Pd3PtAg2S6 (space group P-3m1, trigonal), 16 GPa
functional: DFT-PBEsol
mean atomic volume: 15.3 Å³ per atom

SrCa2N2 (space group P-3m1)
functional: N12-SX
computed direct gap Eg,dir: 2.855 eV

MgAgInSi (space group Cm, monoclinic)
functional: MACE-MPA-0 (machine-learned potential)
frequency of the lowest Γ-point optical mode (negative values denote imaginary frequencies): 81.95 cm-1

CaMgAsI (space group R-3m, rhombohedral)
functional: PET-OMat-S+D3(BJ) (machine-learned potential)
C44: 9.25 GPa
Poisson's ratio νH in the Hill approximation: 0.270

Cd4ZnSSe4 (space group R3m, rhombohedral)
functional: SCAN
computed bandgap energy: 0.98 eV

In3AlSb4 (space group Pm, monoclinic), at the lattice parameters of Ga3AlSb4
functional: DFT-HSE06
computed bandgap energy: 1.17 eV

TiNbMoAl (space group P4mm, tetragonal), under +3.6% shear between [001] and [110]
functional: SevenNet-0 (machine-learned potential)
remark: without LO-TO splitting
ω_max(Γ): 267 cm-1

Ge4S7Te (space group R3m)
functional: DFT-HSE06
mean atomic volume: 20.7 Å³ per atom

NaLiSeO4 (space group I-4, tetragonal)
functional: DFT-PBEsol
B0: 33 GPa

ZrPtGa5 (space group P4/mmm)
functional: HSE03
electronic DOS in a window of about ±0.2 eV centered on the Fermi energy: 0.278 states/eV per atom

In2Al2NP3 (space group Pmm2, orthorhombic), +3% uniaxial strain parallel to [010]
functional: rVV10
strain energy: 6.617 meV atom⁻¹
σ (uniaxial, tension positive): 3.357 GPa

BaPbHgO2Br2 (space group Cm, monoclinic)
functional: DFT-r2SCAN
static k value: 14.7

Zr3RuZn2 (space group P4/mmm)
functional: DFT (LDA)
mean atomic volume: 17.0 Å³ per atom

Sr2BiSbO6 (space group R-3, rhombohedral)
functional: MACE-MPA-0 (machine-learned potential)
B0: 117 GPa

Hf3Bi (space group Pm-3n, cubic)
functional: PET-OMAD-S (machine-learned potential)
frequency of the lowest Γ-point optical mode (negative values denote imaginary frequencies): 56.90 cm-1

BaMn2Sb2 (space group I4/mmm), +2% uniaxial strain along [100]
functional: PBEsol+SOC
remark: not the ground state
electronic DOS in a window of about ±0.2 eV centered on the Fermi energy: 0.873 states/eV per atom
maximum local spin moment: 3.396 Bohr magnetons
largest orbital moment magnitude on any atom: 0.051 Bohr magnetons
experiment: unstrained BaMn2Sb2 (tetragonal ThCr2Si2-type, I4/mmm): ordered moment = 3.83 μB (single crystal, for Mn, 6 K, single-crystal neutron diffraction)